Simulation summary

With r2SCAN, we obtain for titanium dioxide-II (ε_biax = -0.5% in the (001) plane) a static relative permittivity of 64. Experimentally, unstrained TiO2 (tetragonal) has a static permittivity of 100 (at 1 MHz). Calculations on tetragonal Ti₂NiGa [P4/mmm] with r2SCAN (remark: doubtful: two programs disagree under PBEsol) yield a ρλ along the c-axis of 12.58 10⁻¹⁶ Ω m². Calculations on rhombohedral Ti₂Pt₂GeSi [R3m] (ε_biax = -3% in the (0001) plane) with r2SCAN yield a lowest q = 0 optical phonon frequency ν_opt (minus sign if imaginary) of 64.80 cm^-1, a direction-averaged optical dielectric constant of 16.79 and a zero-frequency electronic refractive index (directional average) of 4.098. With TASK, we obtain for Ga3Al3P4As2 [Pmm2] (remark: doubtful) an electron effective mass m* of 0.39 m_0. Calculations on LaLuCo2Si2 [Imma] with HISS yield a volume per atom of 18 A^3/atom. Calculations on trigonal Al₄PAs₃ [P3m1] with r2SCAN yield a lowest q = 0 optical phonon frequency ν_opt (minus sign if imaginary) of 63.42 cm^-1, a mean phonon thermal conductivity κph at a temperature of 300 K of 56.18 W/m-K, a lattice thermal conductivity κ⊥ (normal to c) at 300 K of 63.68 W/m-K, a phonon thermal conductivity along the c-axis at 300 K of 41.19 W/m-K and an orientation-averaged phonon thermal conductivity at 300 K for isotopically pure material of 56.18 W/m-K. Calculations on rhombohedral Ta₂Mo₃ [R-3m] with HSE06 yield a calculated Eg of 0.0 eV. Calculations on rhombohedral MoCl₃ (molybdenum trichloride) [R-3c] with PBEsol (remark: without LO-TO splitting) yield a highest optical phonon frequency at Γ of 351 cm^-1. With DD-r2SCANH, we obtain for Cs2CdZrO4 [I-4] a calculated Eg of 5.9 eV. With MACE-MPA-0 (machine-learned potential), we obtain for Sr2PdH4 [I4/mmm] a volume per atom of 15 A^3/atom. With PBEsol, we obtain for orthorhombic LiInSeS [I2₁2₁2₁] (remark: without LO-TO splitting) a highest optical phonon frequency at Γ of 365 cm^-1. With LDA, we obtain for triclinic InSn [P-1] a volume per atom of 25 A^3/atom. With WC, we obtain for tetragonal WCuNi₂ [I-4m2] a calculated Eg of 0.0 eV. With rev-vdW-DF2, we obtain for rhombohedral CdGeN₂ (cadmium germanium nitride) [R3m] (remark: without LO-TO splitting) a highest optical phonon frequency at Γ of 810 cm^-1. Calculations on In3AlAs3Sb [R3m] with r2SCAN yield a lattice constant a of 4.318 Å, a c lattice constant of 42.58 Å, a mass density of 5.201 g/cm^3 and an average nearest-neighbor distance ⟨dNN⟩ of 2.628 Å. Calculations on cubic AuCu [Pm-3m] with vdW-DF3-opt2 (remark: doubtful) yield a mean magnitude of the group velocity on the Fermi surface of 10.87 10⁵ m/s. Calculations on orthorhombic Sr₂CdSb₂ [Cmc2₁] (uniaxial [001] strain of -1%) with HSE06 yield a volume per atom of 34 A^3/atom. Calculations on hexagonal YNi₂Al [P6₃/mmc] (same cell size and shape as ScNi₂Al) with HSE06 yield a calculated Eg of 0.0 eV. With PET-OMAD-S (machine-learned potential), we obtain for HfSn2PtS8 [C2/m] (-1.5% biaxial strain in the (100) plane) a volume per atom of 22 A^3/atom. Calculations on rhombohedral In₅N₂PAs₂ [R3m] with HSEsol yield a calculated Eg of 0.0 eV. Calculations on orthorhombic LuAlTa₂O₈ [Cmmm] with PBEsol yield a lowest q = 0 optical phonon frequency ν_opt (minus sign if imaginary) of 26.10 cm^-1, a direction-averaged optical dielectric constant of 4.893 and a zero-frequency electronic refractive index (directional average) of 2.212. Calculations on scheelite-type barium molybdate (ε_biax = -1.5% in the (001) plane) with r2SCAN yield an out-of-plane strain normal to (001) of 1.613 %. Calculations on glaserite-type K₃LuV₂O₈ with PET-MAD-S 1.6+D3(BJ) (machine-learned potential) yield a volume per atom of 16 A^3/atom. In experiments on K3LuV2O8 (P-3m1), the volume is 16.07 Å³/atom (293 K, diffraction). Calculations on hexagonal diamond silicon [P6₃/mmc] with SCC-DFTB (tight binding) yield a volume per atom of 20 A^3/atom. In the lab, Si (Fd-3m) shows a volume of 20.02 Å³/atom (298 K, diffraction).